| crystal | space group | system | method | remark | result | measured |
|---|---|---|---|---|---|---|
| (10-10) Cs3ClBr2 surface | P-3m1 | 13.0 Å thick film | HISS | - | theoretical minimum direct band gap 4.518 eV | - |
| MnHgTe2 | R-3m | Ga substituting for Hg, 1 in 7 | DFT (PBEsol) | - | length of lattice vector a 3.856 Å; unit-cell parameter c 22.86 Å; average bond length at the dopant site (6 nearest neighbors) 3.168 Å; relative change in volume per atom -0.594 % | - |
| TiWN | I41md | - | HSE06 hybrid DFT | doubtful: it includes the strain energy of another functional's geometry | formation energy from the elements -0.8 eV per atom | - |
| SrP2 | P21/c | - | sX-LDA | - | theoretical energy gap 0.9 eV | band gap = 1.3 eV (UV-vis spectroscopy) |
| (10-10) Ir5Co surface | P-62m | 16.1 Å thick film | r2SCAN meta-GGA | not the ground state; doubtful: it includes the strain energy of another functional's geometry | surface energy per unit area 3.0 J/m^2 | - |
| Al2Te3 | Cc | (010) surface, 12.7 Å film | DFT-LDA | doubtful: it includes the strain energy of another functional's geometry | surface energy per unit area 0.4 J/m^2 | - |
| Mg2Zr4CN | P-3m1 | - | HSE06 hybrid DFT | - | density of states within about 0.4 eV of the Fermi energy 0.459 states/eV per atom | - |
| Sr3Cr2O8 | R-3m | neutral O vacancy (2-fold site), 26-atom cell | r2SCAN+rVV10 | - | density of states within about 0.4 eV of the Fermi energy 0.381 states/eV per atom; spin polarization around the Fermi energy 99.91 %; net spin magnetisation per cell 6 μB | - |